Q: What does MACE-MPA-0 (machine-learned potential) give for AgCs2F6Ga (#225)?
A: The Voigt–Reuss–Hill shear modulus is 10.20 GPa, the E_Hill is 28.09 GPa, the elastic stiffness c11 is 44.08 GPa, the elastic stiffness c12 is 34.66 GPa, the elastic stiffness c44 is 17.01 GPa and the Poisson's ratio (Voigt–Reuss–Hill average) is 0.376.

Task: estimate the MACE-MPA-0+D3(BJ) (machine-learned potential) result for SSe5 (#5) (remark: doubtful: it relaxed to a cell whose proportions differ from the given one's by over 8%).
Answer: Voigt–Reuss–Hill shear modulus 6.57 GPa, E_Hill 17.69 GPa and Poisson's ratio (Voigt–Reuss–Hill average) 0.346

Q: What does SevenNet-l3i5 (machine-learned potential) give for Ca2F6Sr (#164)?
A: The Voigt–Reuss–Hill shear modulus is 33.44 GPa, the E_Hill is 87.48 GPa, the elastic stiffness c11 is 115.6 GPa, the elastic stiffness c12 is 53.46 GPa, the elastic stiffness c13 is 56.81 GPa and the elastic stiffness c33 is 118.7 GPa.

Task: estimate the PET-OMAD-S+D3(BJ) (machine-learned potential) result for Mo2S7SeW2 (#6).
Answer: Voigt–Reuss–Hill shear modulus 51.49 GPa, E_Hill 127.0 GPa and Poisson's ratio (Voigt–Reuss–Hill average) 0.233

Task: estimate the DFT (PBE) result for Ba2F6Sr (#164).
Answer: Voigt–Reuss–Hill shear modulus 26.21 GPa, E_Hill 67.86 GPa, elastic stiffness c11 87.97 GPa, elastic stiffness c12 38.84 GPa and elastic stiffness c13 37.71 GPa

Task: estimate the MACE-MPA-0 (machine-learned potential) result for ScGaN2 (P4/mmm).
Answer: Voigt–Reuss–Hill shear modulus 110.9 GPa, E_Hill 278.9 GPa, elastic stiffness c11 386.7 GPa, elastic stiffness c12 67.47 GPa, elastic stiffness c13 131.2 GPa and elastic stiffness c33 294.9 GPa

Q: What does PET-OMat-S (machine-learned potential) give for HfNbAs4 (Cm)?
A: The Voigt–Reuss–Hill shear modulus is 53.43 GPa, the E_Hill is 134.9 GPa, the Poisson's ratio (Voigt–Reuss–Hill average) is 0.262, the polycrystalline longitudinal elastic wave velocity v_l is 4.506 km s⁻¹, the isotropic aggregate V_S is 2.558 km s⁻¹ and the θ_D from the mean sound velocity is 315.4 K.

Q: What does PET-MAD-S 1.6 (machine-learned potential) give for Ga2InSb3 (#44)?
A: The Voigt–Reuss–Hill shear modulus is 25.80 GPa, the E_Hill is 65.04 GPa, the Poisson's ratio (Voigt–Reuss–Hill average) is 0.260, the theoretical Vickers hardness (H_v, empirical model) is 3.896 GPa, the polycrystalline longitudinal elastic wave velocity v_l is 3.785 km s⁻¹ and the isotropic aggregate V_S is 2.154 km s⁻¹.

Task: estimate the MACE-MPA-0 (machine-learned potential) result for HfS6Zr2 (#164).
Answer: Voigt–Reuss–Hill shear modulus 58.36 GPa, E_Hill 142.3 GPa, elastic stiffness c11 271.9 GPa, elastic stiffness c12 50.18 GPa, elastic stiffness c13 8.11 GPa and elastic stiffness c33 138.2 GPa

Task: estimate the PET-OMAD-S (machine-learned potential) result for S2Se3Sn6Te (#8).
Answer: Voigt–Reuss–Hill shear modulus 13.89 GPa, E_Hill 36.05 GPa, Poisson's ratio (Voigt–Reuss–Hill average) 0.298, polycrystalline longitudinal elastic wave velocity v_l 2.871 km s⁻¹, isotropic aggregate V_S 1.541 km s⁻¹ and θ_D from the mean sound velocity 170.8 K

Task: estimate the PET-OMAD-S (machine-learned potential) result for C5PbSi4 (#156).
Answer: Voigt–Reuss–Hill shear modulus 128.1 GPa, E_Hill 311.2 GPa, elastic stiffness c11 378.3 GPa, elastic stiffness c12 96.14 GPa, elastic stiffness c13 62.08 GPa and elastic stiffness c33 440.4 GPa

Q: What does PET-OMat-S (machine-learned potential) give for Mg2SSe (P3m1)?
A: The Voigt–Reuss–Hill shear modulus is 16.33 GPa, the E_Hill is 44.10 GPa, the elastic stiffness c11 is 74.14 GPa, the elastic stiffness c12 is 43.00 GPa, the elastic stiffness c13 is 34.16 GPa and the elastic stiffness c33 is 73.08 GPa.

Task: estimate the MACE-MPA-0 (machine-learned potential) result for CrN2Ti (#10).
Answer: Voigt–Reuss–Hill shear modulus 93.25 GPa and E_Hill 245.3 GPa

Q: What does SevenNet-l3i5 (machine-learned potential) give for InGa2AlO6 (Cm)?
A: The Voigt–Reuss–Hill shear modulus is 43.17 GPa, the E_Hill is 117.4 GPa, the Poisson's ratio (Voigt–Reuss–Hill average) is 0.359, the polycrystalline longitudinal elastic wave velocity v_l is 6.027 km s⁻¹, the isotropic aggregate V_S is 2.824 km s⁻¹ and the θ_D from the mean sound velocity is 418.4 K.

Task: estimate the Tersoff (force field) result for diamond cubic Si (#227).
Answer: Voigt–Reuss–Hill shear modulus 57.13 GPa, E_Hill 143.8 GPa, elastic stiffness c11 169.3 GPa, elastic stiffness c12 64.18 GPa, elastic stiffness c44 60.39 GPa and Poisson's ratio (Voigt–Reuss–Hill average) 0.259
Measurements on it find a shear modulus of 66.6 GPa (isotropic aggregate from single-crystal elastic constants), a Young's modulus of 169 GPa (diamond, 298 K, in the (111) plane), a C11 of 165.7 GPa (cubic, single crystal), a C12 of 63.9 GPa (diamond cubic, single crystal, 300 K, picosecond acoustics phonon imaging), a C44 of 79.62 GPa (diamond, 298 K, p-type, 410 ohm cm, ultrasound) and a Poisson's ratio of 0.22 (polycrystal, polysilicon).

Task: estimate the PET-OMat-S (machine-learned potential) result for MnWF6 (R-3).
Answer: Voigt–Reuss–Hill shear modulus 14.21 GPa, E_Hill 30.84 GPa, elastic stiffness c11 27.96 GPa, elastic stiffness c12 -7.00 GPa, elastic stiffness c13 11.49 GPa and elastic stiffness c33 41.09 GPa